Calculated properties

With DFT-PBEsol, we obtain for Al2B3Sb5 in R3m a density of states within about 0.2 eV of the Fermi level of 0.102 states/eV per atom.

With DFT-PBE, we obtain for orthorhombic ScNbH2 in No. 47 ((100) in-plane biaxial strain of +2.4%) a lattice constant a of 3.031 Å, a lattice constant b of 3.163 Å, a lattice constant c of 5.034 Å, a density of 4.812 g/cm³, a mean distance to the nearest neighbour of 1.970 Å and a shortest distance from Sc to its first shell of neighbours of 2.047 Å.

Calculations on Hf3Si3N8 in P-6 with DFT-PBEsol yield an elastic constant C33 of 320.6 GPa, an elastic constant C44 of 29.77 GPa, a Poisson's ratio (Hill average) of 0.385, a longitudinal speed of sound in a polycrystal of 5.722 km/s, a transverse speed of sound in a polycrystal of 2.472 km/s and an elastic Debye temperature of 350.1 K.

Calculations on tetragonal MnCoNi4Al4 in No. 99 ((001) in-plane biaxial strain of +1%) with DFT (LDA) yield a net magnetic moment of 0.43 μB/atom.

When Cs2SnCl6 (Fm-3m) is measured, the band gap is 3.9 eV (vacancy-ordered double perovskite). Calculations on vacancy-ordered double perovskite cesium hexachlorostannate in No. 225 with GLLB-SC yield a computed band gap of 5.07 eV.

Calculations on orthorhombic NbW2MoSe8 in No. 25 (uniaxially strained by +3% along [001], zero transverse strain) with GFN1-xTB (tight binding) yield a density of states within about 0.4 eV of the Fermi level of 0.303 states/eV per atom, an energy relative to the unstrained cell of 7.260 meV/atom and a uniaxial stress, positive in tension of 3.910 GPa.

With DFT-r2SCAN, we obtain for W3Pt in Cmmm (at 4.5 GPa) a density of states within about 0.2 eV of the Fermi level of 0.490 states/eV per atom and a mean Fermi velocity of 6.009 10⁵ m/s.

Calculations on LiNaO in P4/nmm (-2.4% biaxial strain in the (001) plane, other dimensions held) with DFT-PBEsol yield a static dielectric constant of 8.4.

Calculations on monoclinic RuCo4Cu in No. 12 (uniaxial strain ε = -1.2% along [100]) with DFT-PBE yield a density of states within about 0.2 eV of the Fermi level of 1.280 states/eV per atom, a spin polarisation near the Fermi level of -33.84 %, a largest spin moment on one atom of 1.525 μB, an energy relative to the unstrained cell of 1.593 meV/atom and a uniaxial stress, positive in tension of -3.792 GPa.

With r2SCAN+rVV10, we obtain for W4SeTe7 in Pm a density of states within about 0.4 eV of the Fermi level of 0.244 states/eV per atom.

Calculations on trigonal ZrPCl in No. 156 ((0001) in-plane biaxial strain of +1.6%) with PET-OMat-S+D3(BJ) (machine-learned potential) yield an energy relative to the unstrained cell of 4.671 meV/atom and a mean in-plane stress, positive in tension of 1.864 GPa.

With DFT (LDA), we obtain for trigonal NbWSe2Te2 in No. 156 (remark: doubtful: it includes the strain energy of another functional's geometry) a formation energy of -0.48 eV/atom.

With DFT-PBEsol, we obtain for tetragonal MgZnTe2 in No. 115 (remark: without LO-TO splitting) a highest zone-center phonon frequency of 274 cm-1.

Calculations on orthorhombic FeNiB2 in No. 31 with DFT-PBE yield a longest distance from Fe to its first shell of neighbours of 2.131 Å.

When BiSbTe3 (R-3m) is measured, the hole mass is 0.14 m_e (single crystal, cyclotron mass, field normal to sample surface, p-type metallic sample, Shubnikov-de Haas oscillations). With DFT-PBE, we obtain for orthorhombic BiSbTe3 in No. 62 a hole mass (harmonic mean over directions) of 0.169 m_e.

Calculations on monoclinic Cd3HgS3Se in No. 6 (uniaxial strain ε = +1.5% along [001]) with B3PW91 yield a computed smallest direct gap of 1.563 eV.

With PET-OMat-S (machine-learned potential), we obtain for cubic cesium tin bromide (CsSnBr3) in No. 221 (in the CsSnI3 lattice) a shear modulus (Hill average) of 5.07 GPa, a Young's modulus (Hill average) of 12.15 GPa, an elastic constant C11 of 15.44 GPa, an elastic constant C12 of 2.34 GPa, an elastic constant C44 of 4.27 GPa and a Poisson's ratio (Hill average) of 0.198.

Measurements on TiFe2Sn (Fm-3m) find a volume of 13.96 Å³/atom (diffraction). Calculations on Heusler TiFe2Sn in No. 225 with DFT-PBEsol yield a volume of 13.3 Å³/atom.

Calculations on hexagonal boron antimonide (BSb) in No. 187 with MACE-MPA-0 (machine-learned potential) (remark: doubtful: it includes the strain energy of another functional's geometry) yield a formation energy of 0.74 eV/atom.

With DFT-PBEsol, we obtain for orthorhombic NbVO5 in No. 31 a hole mass (harmonic mean over directions) of 2.381 m_e.

With RPBE, we obtain for L10 NiPt (NM calculation) a volume of 13.6 Å³/atom.

With DFT-PBE, we obtain for MgHfO3 in R3c (remark: without LO-TO splitting) a highest zone-center phonon frequency of 743 cm-1.

Calculations on monoclinic HfZr7N8 in No. 12 with MACE-MPA-0 (machine-learned potential) yield a bulk modulus of 253 GPa.

Calculations on Re2Se3Te in P3m1 with PBE+D3(BJ) yield a formation energy of -0.01 eV/atom.